DFT results

At the LDA level, MnFeCo2 (space group No. 10) (biaxial ε∥ = +2.4%, (010) plane) shows a magnetization M of 2.2 μ_B/atom.

According to PBE+D3, beta-trisilicon tetranitride (P63/m symmetry prior to optimization) (remark: doubtful: it includes the strain energy of another functional's geometry) has an energy relative to the P31c phase of -2.64 meV atom⁻¹.

According to PET-MAD-S 1.6 (machine-learned potential), ordered Si0.5Ge0.5 (space group No. 194) has a volume per atom of 18 Å³/atom.

According to LAK, In2AlN2Sb (space group No. 156) (remark: doubtful) has a DOS near EF (about ±0.2 eV) of 0.205 states/eV per atom.

At the PBEsol level, Bi (space group Fm-3m) shows a volume per atom of 30 Å³/atom. When Bi (R-3m) is measured, the volume is 35.38 Å³/atom (diffraction).

At the PET-OMat-S (machine-learned potential) level, MnRuPd2 (space group No. 47) (remark: not the ground state) shows a volume per atom of 15 Å³/atom.

At the PBE level, ordered Si0.5Ge2.5N4 (space group No. 82) (biaxial ε∥ = +1.5%, (001) plane) shows a calculated direct band gap of 1.990 eV.

According to r²SCAN, ordered InTe0.5S0.5 (space group No. 69) (biaxial ε∥ = -2%, (100) plane) has a strain energy Es of 3.617 meV atom⁻¹ and an average in-plane stress (tensile positive) of -0.957 GPa.

At the PBEsol level, Sr2CaRu3O9 (space group No. 65) (remark: doubtful: it includes the strain energy of another functional's geometry) shows a formation enthalpy of -1.8 eV atom⁻¹.

At the PBE level, rock-salt indium monoantimonide (remark: doubtful: the k-mesh, or the interpolation on it, may be too coarse) shows a DOS near EF (about ±0.2 eV) of 0.624 states/eV per atom and an average vF of 9.994 10⁵ m/s.

At the PBE level, TaRePb2Si2 (space group C2/m) (remark: doubtful: it includes the strain energy of another functional's geometry) shows a formation enthalpy of 0.5 eV atom⁻¹.

At the r²SCAN level, Au2BiAlO4 (space group No. 164) shows a hole effective mass (harmonic mean over directions) of 0.461 m_0.

At the PW91 level, rock-salt vanadium(III) nitride (space group No. 225) shows a DOS near EF (about ±0.2 eV) of 0.873 states/eV per atom and an average vF of 4.252 10⁵ m/s.

At the PET-OMat-S (machine-learned potential) level, RuNi4Si10 (space group Immm) shows a lowest Γ-point phonon frequency excluding acoustic modes (imaginary reported as negative) of 81.59 1/cm.

According to HSE06, a 2D form of CdAs2SnS6 has a calculated direct band gap of 2.305 eV.

At the PBE+U level, AuNiF4 (space group No. 65) shows a formation enthalpy of -1.6 eV atom⁻¹.

At the r²SCAN level, B8 beryllium monosulfide shows a volume per atom of 12 Å³/atom.

At the PBE level, Hf2GeSiO8 (space group I-4) (-3% biaxial strain in the (110) plane) shows a length of lattice vector c of 10.24 Å, a density ρ of 8.211 g/cm^3, an average nearest-neighbor distance ⟨dNN⟩ of 1.785 Å, a minimum first-shell distance around Ge of 1.775 Å, a largest Ge–ligand distance in the first coordination shell of 1.785 Å and a strain perpendicular to the (110) plane of 2.674 %.

According to r²SCAN, Na3LiFe4Se8 (space group P1) has a magnetization M of 0.0 μ_B/atom.

At the PBE level, Ti2N2O (space group No. 36) (under uniaxial strain of -3% in the [100] direction) shows a calculated direct band gap of 2.122 eV.

According to PBEsol, Ge2Si (space group No. 74) has a hole effective mass (harmonic mean over directions) of 0.111 m_0.

According to SevenNet-l3i5 (machine-learned potential), AuLi2AsO4 (space group No. 111) has a lowest Γ-point phonon frequency excluding acoustic modes (imaginary reported as negative) of -59.52 1/cm.

According to HSEsol, YLaTaNbO8 (space group No. 3) has a calculated direct band gap of 5.197 eV.

At the PBE level, rock-salt lanthanum monoselenide (space group No. 225) shows a C44 of 16.70 GPa, a VRH Poisson's ratio of 0.298, a polycrystalline longitudinal sound velocity of 4.207 km/s, a transverse sound velocity vt of the polycrystalline aggregate of 2.256 km/s and a Debye temperature ΘD from the average sound velocity of 245.8 K. In the lab, it shows a Debye temperature of 231 K (NaCl type, calorimetric, from specific heat at helium temperatures).

At the PBEsol level, HfO2 (space group Pca21) shows an energy relative to the P21/c phase of 21.44 meV atom⁻¹.

According to r2SCAN+rVV10, W2SSeTe2 (space group No. 156) has a calculated direct band gap of 1.165 eV.

At the MACE-MPA-0 (machine-learned potential) level, RuIrCu6Al8 (space group No. 65) shows a volume per atom of 13 Å³/atom.

According to SevenNet-l3i5 (machine-learned potential), CuAu-ordered GaAs0.5Sb0.5 (space group No. 115) has a C44 of 27.72 GPa, a VRH Poisson's ratio of 0.292, an empirically predicted hardness HV of 3.528 GPa, a polycrystalline longitudinal sound velocity of 3.895 km/s, a transverse sound velocity vt of the polycrystalline aggregate of 2.111 km/s and a Debye temperature ΘD from the average sound velocity of 234.9 K.

At the PBE level, HfW3C4 (space group No. 215) shows a DOS near EF (about ±0.2 eV) of 0.502 states/eV per atom.

According to PBE, DyOCl (space group Cmme) has a calculated band gap Eg of 0.0 eV. Experimentally, DyOCl (tetragonal PbFCl-type, P4/nmm) has an optical gap of 5.72 eV (powder, diffuse reflectance spectroscopy).

According to LDA, wurtzite beryllium telluride has a low-frequency dielectric constant of 8.

At the r²SCAN level, GaAlAsBi (space group No. 25) (under uniaxial strain of +2% in the [001] direction) shows a strain energy Es of 2.135 meV atom⁻¹ and a longitudinal stress in uniaxial tension (+) or compression (−) of 1.309 GPa.